PET-OMAD-S (machine-learned potential) run on SnSi11 [Cm] finished: isotropic shear modulus μ (Hill approximation) = 43.87 GPa, E_Hill = 111.6 GPa, Voigt-Reuss-Hill Poisson ratio ν_VRH = 0.272, hardness (Vickers, empirical estimate) = 6.624 GPa
Stillinger-Weber (force field) run on cubic ordered Cd0.75Hg0.25Te [P-43m, No. 215] finished: isotropic shear modulus μ (Hill approximation) = 18.47 GPa, E_Hill = 48.40 GPa, ΔE_mix vs. F-43m HgTe and F-43m CdTe = 0.017 meV/atom, Voigt-Reuss-Hill Poisson ratio ν_VRH = 0.310, polycrystalline longitudinal elastic wave velocity vl = 3.235 km s⁻¹, aggregate shear-wave velocity VS = 1.697 km s⁻¹
PET-OMat-S (machine-learned potential) run on Ga2Al3P4As [R3m] finished: isotropic shear modulus μ (Hill approximation) = 46.51 GPa, E_Hill = 116.0 GPa, single-crystal elastic constant C11 = 146.3 GPa, single-crystal elastic constant C12 = 46.24 GPa, single-crystal elastic constant C13 = 36.16 GPa, single-crystal elastic constant C33 = 156.1 GPa
MACE-MPA-0+D3(BJ) (machine-learned potential) run on monoclinic As2S8TiZn [C2, No. 5] finished: isotropic shear modulus μ (Hill approximation) = 14.33 GPa, E_Hill = 36.86 GPa, Voigt-Reuss-Hill Poisson ratio ν_VRH = 0.286
PET-MAD-S 1.6 (machine-learned potential) run on orthorhombic PtSi2Zr [Pmn2_1, No. 31] finished: isotropic shear modulus μ (Hill approximation) = 66.38 GPa, E_Hill = 172.7 GPa
PET-OMAD-S (machine-learned potential) run on tetragonal ordered TlAl0.5In0.5Se2 [I-42m, No. 121] finished: isotropic shear modulus μ (Hill approximation) = 13.97 GPa, E_Hill = 36.22 GPa, maximum zone-centre phonon frequency ω_max of the modelled cell = 341.5 cm^-1, Voigt-Reuss-Hill Poisson ratio ν_VRH = 0.296, polycrystalline longitudinal elastic wave velocity vl = 2.655 km s⁻¹, aggregate shear-wave velocity VS = 1.428 km s⁻¹
SevenNet-0+D3(BJ) (machine-learned potential) run on monoclinic Cu3In2O6Y [C2/m, No. 12] finished: isotropic shear modulus μ (Hill approximation) = 21.28 GPa, E_Hill = 60.46 GPa, maximum zone-centre phonon frequency ω_max of the modelled cell = 669.9 cm^-1, ΔE_mix vs. R-3m YCuO2 and R-3m InCuO2 = 16.13 meV/atom, Voigt-Reuss-Hill Poisson ratio ν_VRH = 0.420, polycrystalline longitudinal elastic wave velocity vl = 5.164 km s⁻¹
PBEsol run on Al3NPAs [P3m1] finished: isotropic shear modulus μ (Hill approximation) = 37.80 GPa, E_Hill = 100.0 GPa, single-crystal elastic constant C11 = 137.1 GPa, single-crystal elastic constant C12 = 70.98 GPa, single-crystal elastic constant C13 = 58.19 GPa, single-crystal elastic constant C33 = 207.3 GPa
PBEsol run on rhombohedral AlInO3 [R3c, No. 161] finished: isotropic shear modulus μ (Hill approximation) = 101.7 GPa, E_Hill = 257.6 GPa, single-crystal elastic constant C11 = 376.3 GPa, single-crystal elastic constant C12 = 157.2 GPa, single-crystal elastic constant C13 = 95.97 GPa
MACE-MPA-0 (machine-learned potential) run on orthorhombic ordered Al0.25In0.75Sb0.5As0.5 [Cmm2, No. 35] finished: isotropic shear modulus μ (Hill approximation) = 20.13 GPa, E_Hill = 53.01 GPa, maximum zone-centre phonon frequency ω_max of the modelled cell = 300.4 cm^-1, ΔE_mix vs. P-43m AlIn3As4 and P-43m AlIn3Sb4 = 18.80 meV/atom, Voigt-Reuss-Hill Poisson ratio ν_VRH = 0.317, hardness (Vickers, empirical estimate) = 3.040 GPa
MACE-MPA-0 (machine-learned potential) run on SnSiGeO6 [P1] finished: isotropic shear modulus μ (Hill approximation) = 21.52 GPa, E_Hill = 52.04 GPa, maximum zone-centre phonon frequency ω_max of the modelled cell = 939.1 cm^-1, Voigt-Reuss-Hill Poisson ratio ν_VRH = 0.209, polycrystalline longitudinal elastic wave velocity vl = 3.918 km s⁻¹, aggregate shear-wave velocity VS = 2.376 km s⁻¹
MACE-MPA-0+D3(BJ) (machine-learned potential) run on tetragonal ILiO4 [I4_1/a, No. 88] (remark: doubtful: it relaxed to a cell whose proportions differ from the given one's by over 8%) finished: isotropic shear modulus μ (Hill approximation) = 13.68 GPa, E_Hill = 35.01 GPa, single-crystal elastic constant C11 = 69.41 GPa, single-crystal elastic constant C12 = 32.30 GPa, single-crystal elastic constant C13 = 20.21 GPa, single-crystal elastic constant C33 = 19.32 GPa
PBE run on Ge4Te3S [R3m] finished: isotropic shear modulus μ (Hill approximation) = 21.33 GPa, E_Hill = 53.37 GPa, single-crystal elastic constant C11 = 79.27 GPa, single-crystal elastic constant C12 = 20.09 GPa, single-crystal elastic constant C13 = 25.74 GPa, single-crystal elastic constant C33 = 37.64 GPa
PBEsol+D3 run on zinc blende AsGa finished: isotropic shear modulus μ (Hill approximation) = 41.92 GPa, E_Hill = 105.8 GPa, single-crystal elastic constant C11 = 112.2 GPa, single-crystal elastic constant C12 = 55.26 GPa, single-crystal elastic constant C44 = 54.32 GPa, Voigt-Reuss-Hill Poisson ratio ν_VRH = 0.262 [experiment: shear modulus 46.6 GPa, Young's modulus 120 GPa (zincblende), C11 118.77 GPa (β-ZnS type, single crystal, 298 K), C12 53.8 GPa (zinc blende, 300 K), C44 59.4 GPa (at room temperature, on a single crystal), Poisson's ratio 0.29 (sphalerite)]
PBE run on cubic Sr [Fm-3m, No. 225] (remark: doubtful: differences from other cells or methods may come from unequal k-meshes, smearings or other settings) finished: isotropic shear modulus μ (Hill approximation) = 6.11 GPa, E_Hill = 15.66 GPa, single-crystal elastic constant C11 = 15.38 GPa, single-crystal elastic constant C12 = 10.30 GPa, single-crystal elastic constant C44 = 10.83 GPa [experiment: shear modulus 6.03 GPa, Young's modulus 15.7 GPa, C11 14.7 GPa (single crystal, 298 K), C12 9.9 GPa (single crystal, 298 K), C44 9.9 GPa (from measured phonon spectra)]
GFN1-xTB (tight binding) run on Al5InAs3P3 [P1] finished: isotropic shear modulus μ (Hill approximation) = 28.71 GPa, E_Hill = 74.90 GPa, maximum zone-centre phonon frequency ω_max of the modelled cell = 418.9 cm^-1, ΔE_mix vs. Cm Al5InP6 and Cm Al5InAs6 = -26.52 meV/atom
PET-OMat-S (machine-learned potential) run on tetragonal B4CoIr10Mg4Ni [P4/m, No. 83] finished: isotropic shear modulus μ (Hill approximation) = 92.69 GPa, E_Hill = 243.9 GPa, maximum zone-centre phonon frequency ω_max of the modelled cell = 585.1 cm^-1, ΔE_mix vs. P4/mbm Mg2Ir5NiB2 and P4/mbm Mg2Ir5CoB2 = -0.231 meV/atom, Voigt-Reuss-Hill Poisson ratio ν_VRH = 0.316, polycrystalline longitudinal elastic wave velocity vl = 4.955 km s⁻¹
MACE-MPA-0 (machine-learned potential) run on Li2TaNbO6 [R3] finished: isotropic shear modulus μ (Hill approximation) = 33.79 GPa, E_Hill = 88.40 GPa, ΔE_mix vs. R-3 LiNbO3 and R-3 LiTaO3 = -1.487 meV/atom
PET-OMat-S (machine-learned potential) run on Pt4Bi7Sb [R3] finished: isotropic shear modulus μ (Hill approximation) = 22.67 GPa, E_Hill = 61.68 GPa, maximum zone-centre phonon frequency ω_max of the modelled cell = 144.6 cm^-1, ΔE_mix vs. Pa-3 PtBi2 and Pa-3 PtSb2 = 5.107 meV/atom, Voigt-Reuss-Hill Poisson ratio ν_VRH = 0.360, polycrystalline longitudinal elastic wave velocity vl = 2.882 km s⁻¹
PET-OMAD-S (machine-learned potential) run on orthorhombic ordered TaAs0.5P0.5 [Imm2, No. 44] finished: isotropic shear modulus μ (Hill approximation) = 99.68 GPa, E_Hill = 254.8 GPa
r2SCAN+D4 run on B3 AgBr finished: isotropic shear modulus μ (Hill approximation) = 1.65 GPa, E_Hill = 4.86 GPa, single-crystal elastic constant C11 = 34.82 GPa, single-crystal elastic constant C12 = 33.61 GPa, single-crystal elastic constant C44 = 3.14 GPa, Voigt-Reuss-Hill Poisson ratio ν_VRH = 0.476 [experiment: AgBr (Fm-3m): shear modulus 8.7 GPa (treated as isotropic solid), Young's modulus 25.3 GPa, Poisson's ratio 0.399]
MACE-MPA-0 (machine-learned potential) run on rhombohedral KRb3S4Se [R3m, No. 160] finished: isotropic shear modulus μ (Hill approximation) = 5.95 GPa, E_Hill = 15.49 GPa, maximum zone-centre phonon frequency ω_max of the modelled cell = 297.9 cm^-1, Voigt-Reuss-Hill Poisson ratio ν_VRH = 0.302, polycrystalline longitudinal elastic wave velocity vl = 2.820 km s⁻¹, aggregate shear-wave velocity VS = 1.501 km s⁻¹
PET-OMAD-S (machine-learned potential) run on trigonal GaMoSi [P3_212, No. 153] finished: isotropic shear modulus μ (Hill approximation) = 113.9 GPa, E_Hill = 281.1 GPa, single-crystal elastic constant C11 = 322.6 GPa, single-crystal elastic constant C12 = 76.11 GPa, single-crystal elastic constant C13 = 104.9 GPa, single-crystal elastic constant C33 = 379.5 GPa
PBEsol+D3(BJ) run on SrBiSbO6 [P312] finished: isotropic shear modulus μ (Hill approximation) = 38.89 GPa, E_Hill = 101.7 GPa, maximum zone-centre phonon frequency ω_max of the modelled cell = 609.3 cm^-1, Voigt-Reuss-Hill Poisson ratio ν_VRH = 0.308, polycrystalline longitudinal elastic wave velocity vl = 4.754 km s⁻¹, aggregate shear-wave velocity VS = 2.504 km s⁻¹
rigid-ion Morse (force field) run on Co2TiSnO6 [R3] finished: isotropic shear modulus μ (Hill approximation) = 66.25 GPa, E_Hill = 172.9 GPa, maximum zone-centre phonon frequency ω_max of the modelled cell = 765.4 cm^-1, ΔE_mix vs. R-3 CoTiO3 and R-3 CoSnO3 = 1.436 meV/atom, Voigt-Reuss-Hill Poisson ratio ν_VRH = 0.305, polycrystalline longitudinal elastic wave velocity vl = 6.425 km s⁻¹
MACE-MPA-0 (machine-learned potential) run on orthorhombic NiPdSi2Ti2 [Pmc2_1, No. 26] finished: isotropic shear modulus μ (Hill approximation) = 79.55 GPa, E_Hill = 204.4 GPa, maximum zone-centre phonon frequency ω_max of the modelled cell = 358.7 cm^-1, Voigt-Reuss-Hill Poisson ratio ν_VRH = 0.285, polycrystalline longitudinal elastic wave velocity vl = 6.513 km s⁻¹, aggregate shear-wave velocity VS = 3.573 km s⁻¹
PET-OMAD-S (machine-learned potential) run on monoclinic Ge6S2Se4Sn3Te3 [Cm, No. 8] finished: isotropic shear modulus μ (Hill approximation) = 21.40 GPa, E_Hill = 54.47 GPa, maximum zone-centre phonon frequency ω_max of the modelled cell = 213.6 cm^-1, ΔE_mix vs. P3m1 SnGe2Se2Te and P3m1 SnGe2S2Te = 1.221 meV/atom, Voigt-Reuss-Hill Poisson ratio ν_VRH = 0.273, polycrystalline longitudinal elastic wave velocity vl = 3.404 km s⁻¹
PET-OMat-S (machine-learned potential) run on orthorhombic AlN3Y2 [Immm, No. 71] finished: isotropic shear modulus μ (Hill approximation) = 89.73 GPa, E_Hill = 227.3 GPa
MACE-MPA-0+D3(BJ) (machine-learned potential) run on triclinic Ag4O3S5Si2Zn2 [P1, No. 1] finished: isotropic shear modulus μ (Hill approximation) = 15.60 GPa, E_Hill = 42.81 GPa, maximum zone-centre phonon frequency ω_max of the modelled cell = 876.6 cm^-1, ΔE_mix vs. Pc Ag2ZnSiO4 and Pc Ag2ZnSiS4 = 18.98 meV/atom, Voigt-Reuss-Hill Poisson ratio ν_VRH = 0.372, polycrystalline longitudinal elastic wave velocity vl = 3.949 km s⁻¹
PET-OMAD-S (machine-learned potential) run on orthorhombic Ca2SnZn [Amm2, No. 38] finished: isotropic shear modulus μ (Hill approximation) = 20.37 GPa, E_Hill = 51.29 GPa, Voigt-Reuss-Hill Poisson ratio ν_VRH = 0.259, polycrystalline longitudinal elastic wave velocity vl = 3.925 km s⁻¹, aggregate shear-wave velocity VS = 2.239 km s⁻¹, θD^el = 246.9 K
MACE-MPA-0 (machine-learned potential) run on CoCu4 [C2/m] finished: isotropic shear modulus μ (Hill approximation) = 55.40 GPa, E_Hill = 146.9 GPa
r2SCAN+rVV10 run on orthorhombic LaLuO7Zr2 [Imma, No. 74] finished: isotropic shear modulus μ (Hill approximation) = 93.38 GPa, E_Hill = 238.6 GPa, maximum zone-centre phonon frequency ω_max of the modelled cell = 778.8 cm^-1